Calculated properties

HSE06 predicts that stannite-type ZnCu2SiSe4 has a volume of 21 A^3/atom.
PBEsol predicts that ordered W0.5Mo0.5Rh (space group Cmmm) has a lowest zone-center optical phonon frequency (negative if imaginary) of 89.74 1/cm, an electron-phonon mass enhancement parameter λ of 0.336 and a mean free path of electrons at 300 K of 13.03 nm.
PBEsol gives LaRh2Ge2 (space group I4/mmm) a ρ_ph(300 K) in the ab plane of 39.30 uOhm cm, a ρ_c (phonon-limited, 300 K) of 14.78 uOhm cm, an electron-phonon mass enhancement parameter λ of 0.377 and a mean free path of electrons at 300 K of 7.474 nm.
MS1 gives Ga2In2Ba (space group I4/mmm) a volume of 26 A^3/atom.
HSE06 gives Zn4LuMg2 (space group I4/mmm) (remark: doubtful: it includes the strain energy of another functional's geometry) a formation energy of -0.2 eV atom⁻¹.
HSE06 gives AgScSSe (space group Cm) (-1% biaxial strain parallel to (010)) a calculated direct gap E_g,dir of 2.450 eV.
PBEsol predicts that nitratine (NaNO3) has a formation energy of -1.0 eV atom⁻¹. Measurements on it find a formation enthalpy of -467.9 kJ/mol (298 K).
TPSS gives ordered MgS0.5Se0.5 (space group I-42d) (-3% biaxial strain parallel to (001)) a volume of 24 A^3/atom.
r2SCAN predicts that Mg6S5Se (space group P-3m1) has a formation energy of -1.6 eV atom⁻¹.
LDA predicts that ordered InP0.5Sb0.5 (space group C2/m) has a mean density of states in a window of roughly ±0.2 eV centred on E_F of 0.471 states/eV per atom, a Fermi-surface average of v_F of 8.224 10⁵ m/s, a VRH shear modulus G of 25.55 GPa, an E_Hill of 68.36 GPa, a Hill-averaged Poisson ratio of 0.338 and a polycrystalline longitudinal elastic wave velocity v_l of 3.920 km s⁻¹.
PBEsol gives Al3As2Sb (space group Pmn21) a polycrystalline longitudinal elastic wave velocity v_l of 5.335 km s⁻¹, a v_t (polycrystal) of 3.000 km s⁻¹ and an elastic Debye temperature θ_D of 340.8 K.
r2SCAN predicts that ordered Sr0.25Ca0.75O (space group Pm-3m) (+2% biaxial strain parallel to (001)) has a static relative permittivity of 23.
PBEsol predicts that Zn4Mg3O7 (space group R3m) (+2% biaxial strain parallel to (0001)) has a calculated direct gap E_g,dir of 1.177 eV.
revTPSS gives RhRuSr2Ge2 (space group P-4m2) a mean density of states in a window of roughly ±0.2 eV centred on E_F of 0.579 states/eV per atom.
r2SCAN predicts that AgSnF6 (space group P-1) (+3% biaxial strain in the (001) plane, other dimensions held) (remark: without LO-TO splitting) has a top zone-centre optical mode of 596 1/cm.
r2SCAN gives HfZnN2 (space group I-42d) a lowest zone-center optical phonon frequency (negative if imaginary) of 136.6 1/cm, an average ε_∞ of 6.267, a long-wavelength refractive index n_∞ averaged over polarisation directions of 2.503 and a linear birefringence (e-ray index minus o-ray index) of 0.059.
PBEsol+D3(BJ) gives LuBa2O3Br (space group P4/nmm) (remark: doubtful: it includes the strain energy of another functional's geometry) a formation energy of -3.2 eV atom⁻¹.
PBEsol predicts that Mg3Zn3S2Se2Te2 (space group C2) has a v_t (polycrystal) of 2.215 km s⁻¹ and an elastic Debye temperature θ_D of 253.2 K.
HSE06 gives Sr2AsCl (space group R-3m) a lattice constant a of 4.514 Å, a lattice constant c of 21.47 Å, a theoretical density of 3.756 g/cm³ and an average nearest-neighbor distance of 3.108 Å.
evGW0@r²SCAN predicts that CdLiNaO2 (space group C2/m) (+0.75% biaxial strain parallel to (001)) has a calculated band gap E_g of 2.8 eV.
r²SCAN+rVV10 gives YLaO4 (space group P1) (+4.5% biaxial strain parallel to (010)) a volume of 15 A^3/atom.
PBEsol predicts that Be4SO3 (space group Amm2) (+1% biaxial strain in the (001) plane) (remark: without LO-TO splitting) has a top zone-centre optical mode of 892 1/cm.
PBEsol gives CaTiGa (space group P4/nmm) (on the lattice of CaScGa) a ρ_ph(300 K) in the ab plane of 39.90 uOhm cm, a ρ_c (phonon-limited, 300 K) of 96.97 uOhm cm, an electron-phonon mass enhancement parameter λ of 0.218 and a mean free path of electrons at 300 K of 6.169 nm.
HSE06 predicts that ordered LiAl0.5In0.5Se2 (space group I-4) has a bulk modulus of 37 GPa.
r2SCAN predicts that CaLiAs (space group P4/nmm) (remark: doubtful) has a harmonic mean of the directional hole effective masses of 2.369 m₀.
WC predicts that SrLuO4 (space group Cm) (remark: doubtful: a missing or small moment may come from starting with too little spin, or none) has a calculated band gap E_g of 0.0 eV.
MACE-MPA-0 (machine-learned potential) gives CdTi2 (space group P6_3/mmc) a volume of 18 A^3/atom. Experiment gives CdTi2 (I4/mmm) a volume of 18.36 Å³/atom (diffraction).
PBEsol predicts that Au2ThRb2Te4 (space group C2/m) has a lowest zone-center optical phonon frequency (negative if imaginary) of 16.66 1/cm.
rVV10 predicts that Hf2PtS6 (space group P-3m1) (-1% uniaxial strain along [11-20]) has a strain energy E_s of 0.941 meV atom⁻¹ and a uniaxial stress (tension positive) of -1.392 GPa.
r2SCAN predicts that SrHg3Ga (space group I4mm) (+1.5% uniaxial strain along [100], other dimensions held) has a lowest zone-center optical phonon frequency (negative if imaginary) of 20.93 1/cm.
r²SCAN+D3(BJ)-ATM+SOC gives ThLi2Br2I4 (space group C2/m) a formation energy of -1.7 eV atom⁻¹.
SevenNet-l3i5 (machine-learned potential) predicts that NiLaCa (space group Cmcm) has a lowest zone-center optical phonon frequency (negative if imaginary) of 38.37 1/cm.